AuCu2Mg intermetallic (F222) | hybrid DFT (HSE06) | volume: 14.8 A^3/atom
Hg2Zn3CdS2Se4 (P1) | Stillinger-Weber (force field) | volume: 24.3 A^3/atom
W2Co3Ni3 intermetallic (R32) | DFT (PBEsol) | volume: 11.5 A^3/atom
W3SeS4Te (Cm) | rev-vdW-DF2 | volume: 19.9 A^3/atom
TiRhZn intermetallic (P-3m1) | PET-MAD-S 1.6 (machine-learned potential) | volume: 14.5 A^3/atom
CsTeSe3 (P2_1/c) | hybrid DFT (HSE06) | volume: 36.2 A^3/atom
Zr3Pd4Sb2As2 (I-42m) | SevenNet-0 (machine-learned potential) | volume: 21.3 A^3/atom
scandium sulfide (Sc2S) (P4/nmm) | DFT (r2SCAN) | volume: 20.6 A^3/atom
barium hafnium selenide (Ba2HfSe4) (I4/mmm) | DFT (PBEsol) | volume: 30.1 A^3/atom
MgVCo2 intermetallic (P4/mmm) | DFT (r2SCAN) | volume: 12.9 A^3/atom
ruthenium monoboride (P-6m2) | SCAN+rVV10 | volume: 9.9 A^3/atom
tin sesquisulfide (R-3) | rev-vdW-DF2 | volume: 25.0 A^3/atom [expt.: Sn2S3 (Pnma): volume = 23.28 Å³/atom (diffraction)]
Si8GeCSn6 (Cm) | DFT (r2SCAN) | volume: 24.0 A^3/atom
Hf3Zr3GaBi2 intermetallic (P-62m) | PET-MAD-S 1.6 (machine-learned potential) | volume: 22.5 A^3/atom
Mg2PbSiP4 (I-4) | B3LYP | volume: 24.2 A^3/atom
corundum-type Mg4Ta2O9 | DFT (PBEsol) | volume: 10.8 A^3/atom [expt.: volume = 10.82 Å³/atom (diffraction)]
palladium phosphide (Pd4P) (I4_1/a) | MACE-MPA-0 (machine-learned potential) | volume: 15.2 A^3/atom
magnesium zinc titanium oxide (MgZnTi2O6) (R3) | hybrid DFT (HSE06) | volume: 10.3 A^3/atom
hafnium molybdenum oxide (HfMoO5) (Pm) | PET-MAD-S 1.6 (machine-learned potential) | volume: 13.1 A^3/atom
Cd4HgS4Te (Imm2) | hybrid DFT (HSE06) | volume: 27.4 A^3/atom
Zr4SeS (C2/m) | DFT (PBEsol) | volume: 20.5 A^3/atom
HfCoAs (Pnma) | PET-OMat-S (machine-learned potential) | volume: 15.0 A^3/atom
barium magnesium nitride (BaMgN4) (C2) | PET-OMat-S (machine-learned potential) | volume: 15.8 A^3/atom
Ag2Ga (P-62m) | DFT (r2SCAN) | volume: 16.8 A^3/atom